First-principles data

r2SCAN run on Ca2ZnIrO6 (P21/c) finished: mean atomic volume = 11.5 Å³/atom
r2SCAN run on dipotassium tellurate (P2_1/c, monoclinic) finished: mean atomic volume = 19.5 Å³/atom; vs lab value: K2TeO4 (Pnma): volume = 18.52 Å³/atom (diffraction)
G0W0 with spin-orbit coupling run on La3BiO7 (Cmcm, orthorhombic) finished: theoretical band-gap energy = 3.26 eV
r²SCAN+rVV10 run on zirconium pentatelluride (Cmcm, orthorhombic) finished: ΔEf = -0.57 eV atom⁻¹
r²SCAN+rVV10 run on BiGaTe (Pnma, orthorhombic) finished: density = 7.20 g/cm³, formation energy with respect to competing phases = 24 meV atom⁻¹, E_coh = 2.95 eV atom⁻¹
r2SCAN run on SrY15Au16 (Fm-3m, cubic) finished: shear modulus G = 32 GPa, Young's modulus E = 87 GPa
r²SCAN+rVV10 run on Fe2P-type Pt2Ge (P-62m, hexagonal) finished: shear modulus G = 38 GPa, Young's modulus E = 108 GPa
HSE06 run on MgHf2O5 (Cmcm, orthorhombic) finished: electron complexity factor (HSE06) = 1, effective mass m* of electrons along the axis of smallest mass from the HSE06 hybrid functional = 0.47 m0, maximum eigenvalue of the electron effective mass tensor at the HSE06 level = 0.52 m0, minimum vertical separation between the two lowest conduction bands near the CBM (HSE06) = 0.37 eV, assured HSE06 conduction-band complexity factor = 1, assured DOS mass md* for electrons from HSE06 = 0.49 m0
PET-MAD run on Y6PdTe2 (Pnma, orthorhombic), (100) facet finished: MLIP molecular adsorption energy of CH4 (MLIP-relaxed structures) = -0.35 eV
r2SCAN run on LaPt3As (P4/nmm, tetragonal) finished: magnetization M = 0.00 μB/atom
r2SCAN run on Rb2HgSiSe4 (I-42m, tetragonal), (110) facet finished: surface formation energy = 0.19 J m-2
r2SCAN run on Ti3SbH (Pm-3m, cubic) finished: shear modulus G = 68 GPa, Young's modulus E = 175 GPa
r2SCAN run on EuPd2Si2 (I4/mmm) finished: area fraction of {001} facets in the Wulff shape = 0.0 %
r²SCAN+rVV10 run on Bi8Te9 (R-3m, rhombohedral) finished: magnetization M = 0.00 μB/atom
r2SCAN run on Mn3Pt (P6_3/mmc, hexagonal), (10-10) facet finished: workfunction = 4.26 eV
RPBE run on HfWSi (Pnma, orthorhombic), (210) facet finished: Ead of H using RPBE = -0.93 eV